Calculations on InGa2Al2Sb5 [Imm2] with PBE+D3(BJ) yield a directionally averaged hole effective mass (harmonic mean) of 0.070 mₑ.
Calculations on VSSe [P-6m2] ((0001)-plane biaxial strain: +2%) with DFT-LDA yield a density of states within about 0.2 eV of the Fermi energy of 0.677 states/eV per atom, a spin polarization near EF of -25.14 % and a largest local spin magnetic moment μ_spin of 0.810 μB.
Calculations on Sr3HfTi2O9 [P4/mmm] with r²SCAN yield a cell length a of 3.994 Å, a c of 11.89 Å, a calculated density of 5.961 g cm⁻³, a mean nearest-neighbor separation of 2.128 Å, a shortest Ti–neighbor distance in the first coordination shell of 1.924 Å and a maximum distance from Ti to its first-shell neighbors of 1.997 Å.
With GGA-PBE, we obtain for L12 Al3Sc [Pm-3m] (+1.5% (001) biaxial strain, out-of-plane dimension fixed) (remark: without LO-TO splitting) a highest phonon wavenumber at q = 0 (without LO–TO splitting) of 317 1/cm.
Calculations on GeBi3SbTe7 [P3m1] with rVV10 yield a K0 of 36 GPa.
With SevenNet-l3i5 (machine-learned potential), we obtain for Pb2SnTiO6 [P4/mmm] an elastic stiffness constant C44 of 72.41 GPa, a polycrystalline Poisson's ratio ν (Hill average) of 0.280, an aggregate compressional wave velocity VP of 5.526 km s⁻¹, a transverse acoustic velocity vT in polycrystalline form of 3.053 km s⁻¹ and an elastic Debye temperature θD of 427.6 K.
Calculations on Pd [Fm-3m] with DFT-LDA yield a density of states within about 0.2 eV of the Fermi energy of 2.054 states/eV per atom and a Fermi-surface average of vF of 3.068 10⁵ m/s.
Calculations on ordered PbHf0.5Ti0.5O3 [Imm2] with GGA-PBEsol yield a V/N of 13.2 Å³ per atom.
With WC, we obtain for monoclinic NiP2 [C2/c] (+1.6% biaxial strain in the (100) plane) (remark: doubtful: the gap is so narrow that the bands may be inverted) a directionally averaged hole effective mass (harmonic mean) of 0.186 mₑ.
With PET-OMat-S (machine-learned potential), we obtain for ordered Ta0.5Nb0.5N [P4/mmm] an elastic stiffness constant C44 of 17.20 GPa and a polycrystalline Poisson's ratio ν (Hill average) of 0.395.
Calculations on inverse perovskite PbCa3O (+1% axial strain in the [110] direction) with GGA-PBEsol yield a calculated bandgap energy of 0.00 eV.
With r²SCAN, we obtain for pyrochlore TaAgO3 ((110)-plane biaxial strain: -1.2%) (remark: doubtful) a directionally averaged hole effective mass (harmonic mean) of 1.143 mₑ.
Calculations on FeLiRbO2 [C2/m] with PBE+U yield a net magnetic moment μ of 0.00 μ_B/atom.
With GGA-PBE, we obtain for a 2D slab of MoSe2 (uniaxial Δa/a0 = +0.5%, with a the shortest lattice vector) a min. optical phonon freq. at Γ (imag. as negative) of 161.8 1/cm.
Calculations on MgOsYLu [F-43m] with PET-MAD-S 1.6 (machine-learned potential) yield a V/N of 21.3 Å³ per atom.
Calculations on NbP [I4_1md] ((001)-plane biaxial strain: +2.25%) with GGA-PBE (remark: without LO-TO splitting) yield a highest phonon wavenumber at q = 0 (without LO–TO splitting) of 375 1/cm. In experiments on unstrained NbP (non-centrosymmetric body-centred tetragonal (NbAs type), I41md), the highest zone-centre phonon is 389.2 cm⁻¹ (single crystal, 300 K, polarized micro-Raman).
With r²SCAN, we obtain for ordered In0.25Ga0.5Al0.25Sb [Pmm2] ((001)-plane biaxial strain: -1.6%) a cell length a of 4.345 Å, a lattice parameter b of 4.349 Å, a c of 12.69 Å, a calculated density of 5.321 g cm⁻³, a mean nearest-neighbor separation of 2.673 Å and a shortest Ga–neighbor distance in the first coordination shell of 2.651 Å.
With GGA-PBE, we obtain for SrCeO3 [P3m1] (-1.5% biaxial strain in the (0001) plane) a min. optical phonon freq. at Γ (imag. as negative) of 107.8 1/cm, a one-third of the trace of the high-frequency dielectric tensor of 5.650 and an orientationally averaged refractive index in the long-wavelength limit of 2.377.
With GGA-PBEsol, we obtain for ordered PbZr0.5Ti0.5O3 [P4mm] ((100)-plane biaxial strain: -3.6%) a directionally averaged hole effective mass (harmonic mean) of 0.465 mₑ, an elastic strain energy of 27.89 meV atom⁻¹ and an average in-plane stress (σxx + σyy)/2 (tensile > 0) of -10.22 GPa.
With WC, we obtain for ZrSi2-type HfSi2 (remark: doubtful: it includes the strain energy of another functional's geometry) an energy per atom referenced to the Fddd structure of -52.46 meV atom⁻¹.
With r²SCAN, we obtain for SnCdO2 [P4/nmm] (at 6 GPa) a (V − V0)/V0 of -8.300 %.
Calculations on Ni3Fe2 [P-3m1] ((0001)-plane biaxial strain: -4.5%) with EAM (force field) yield a V/N of 10.1 Å³ per atom.
Calculations on Tl2Te5 [I4/m] with GGA-PBE (remark: doubtful: the gap is so narrow that the bands may be inverted) yield a directionally averaged hole effective mass (harmonic mean) of 0.243 mₑ.
Calculations on Pt2IrIn [P4/mmm] with GGA-PBE yield a V/N of 16.4 Å³ per atom.